{"compound": "V6SnSb", "space_group": "Pm-3", "method": "DFT-HSE06", "V/N [Å3/atom]": 14.6}
{"compound": "AlNbRh4", "space_group": "No. 216", "method": "MS-PBEl", "E_form [eV/atom]": -0.26}
{"compound": "ScHfIrCo", "space_group": "F-43m", "system": "-1% biaxial strain in the (110) plane", "method": "DFT (LDA)", "computed bandgap energy [eV]": 0.00}
{"compound": "C7H5Br2NO2", "space_group": "No. 2", "experimental value": "a = 4.259, b = 8.674, c = 12.083 Å (single crystal, 293 K, single-crystal X-ray diffraction, on the paper's own axes)", "method": "r2SCAN+D3(BJ)", "unit-cell parameter a [angstrom]": 4.285, "lattice parameter b [angstrom]": 8.674, "lattice parameter c [angstrom]": 11.73, "density ρ [g/cm^3]": 2.393, "mean nearest-neighbour distance [angstrom]": 1.238, "min. O–1NN distance [angstrom]": 0.978}
{"compound": "Al2Ga3P2Sb3", "space_group": "No. 119", "system": "shear strain of +3% between the [110] and [001] directions", "method": "DFT-HSE06", "computed direct gap E_g,dir [eV]": 0.913, "strain energy [meV per atom]": 3.549, "τ [GPa]": 1.497}
{"compound": "ordered Ta0.5Nb0.5C", "space_group": "No. 187", "system": "10 GPa", "method": "DFT (LDA)", "DOS near E_F (about ±0.2 eV) [states/eV per atom]": 0.393, "average v_F [10⁵ m/s]": 4.569}
{"compound": "Al2HfTi2Zn2", "space_group": "No. 8", "system": "50% unlike-species pairs, Cm ordering", "method": "DFT-r2SCAN", "DOS near E_F (about ±0.4 eV) [states/eV per atom]": 0.685, "total-energy difference E − E(ordered Cmmm) [meV per atom]": 2.216}
{"compound": "O1-NiO2", "space_group": "P-3m1", "system": "-0.8% uniaxial strain along [1-100]", "method": "optB88-vdW", "remark": "doubtful: it relaxed to a cell whose proportions differ from the given one's by over 8%", "average electron effective mass [m_e]": 0.77}
{"compound": "EuMg5", "space_group": "No. 191", "method": "SevenNet-l3i5 (machine-learned potential)", "elastic constant C44 [GPa]": 15.64, "Poisson's ratio ν_H in the Hill approximation": 0.290, "v_L (polycrystal) [km s⁻¹]": 4.266, "polycrystalline transverse sound velocity [km s⁻¹]": 2.319, "elastic Debye temperature θ_D [K]": 256.8}
{"compound": "ZrO2", "space_group": "Pca21", "system": "+3% biaxial strain in the (010) plane, other dimensions held", "method": "DFT-HSE06", "remark": "doubtful", "average electron effective mass [m_e]": 1.69}
{"compound": "Ge4Ni4Ti3", "space_group": "No. 71", "system": "+1% biaxial strain in (001), no Poisson relaxation", "method": "vdW-DF3-opt1", "DOS near E_F (about ±0.4 eV) [states/eV per atom]": 0.620, "strain energy [meV per atom]": 2.892, "half-trace of the in-plane stress tensor (compression negative) [GPa]": 3.742}
{"compound": "coesite (SiO2)", "space_group": "C2/c", "system": "+2% biaxial strain in the (100) plane", "experimental value": "SiO2 (amorphous): electron mass 0.5 m_e (film, tunnelling effective mass, thermally grown thin oxide, Fowler-Nordheim tunnelling)", "method": "DFT-PBEsol", "average electron effective mass [m_e]": 0.47}
{"compound": "AlCu3Ti", "space_group": "No. 166", "system": "37% unlike-species pairs, R-3m ordering", "method": "DFT-r2SCAN", "DOS near E_F (about ±0.4 eV) [states/eV per atom]": 0.527}
{"compound": "Ga2Se7Si2", "space_group": "No. 12", "method": "DFT-PBEsol", "incompressibility [GPa]": 43}
{"compound": "AsBa3Br2Cl", "space_group": "No. 123", "method": "DFT (LDA)", "remark": "doubtful: it includes the strain energy of another functional's geometry", "E_form [eV/atom]": -2.06}
{"compound": "V6MoFe", "space_group": "P4/mmm", "method": "DFT-PBEsol", "E_form [eV/atom]": -0.11}